Simulation summary

## Hf₅SnSi₂ (space group I4/mcm)
DFT-r2SCAN results
cell volume per atom: 19.4 A^3/atom

## Sr₂UMgO₆ (space group Fm-3m)
DFT-HSE06 results
cell volume per atom: 13.8 A^3/atom

## CoCu₄Al₇ (space group Cmm2), under 4 GPa pressure
DFT-r2SCAN results
cell volume per atom: 13.3 A^3/atom

## CuIn5 (space group P4/mmm), -4.5% biaxial strain in the (100) plane
vdW-DF3-opt1 results
cell volume per atom: 22.4 A^3/atom

## Ca₂MgPt₄Ge₃ (space group P-4m2)
DFT (LDA) results
cell volume per atom: 18.1 A^3/atom

## Mn₂B (space group Fddd), (100)-plane biaxial strain: +1.5%
DFT-r2SCAN results
cell volume per atom: 8.7 A^3/atom
observed: unstrained Mn2B (I4/mcm): volume = 9.29 Å³/atom (diffraction)

## α-PbO2-type SnO₂ (space group Pbcn)
DFT-HSE06 results
cell volume per atom: 11.8 A^3/atom
observed: SnO2 (P42/mnm): volume = 11.92 Å³/atom (diffraction)

## FeIr4In3 (space group P4/mmm), -1.2% biaxial strain in the (001) plane
DFT-r2SCAN results
cell volume per atom: 15.9 A^3/atom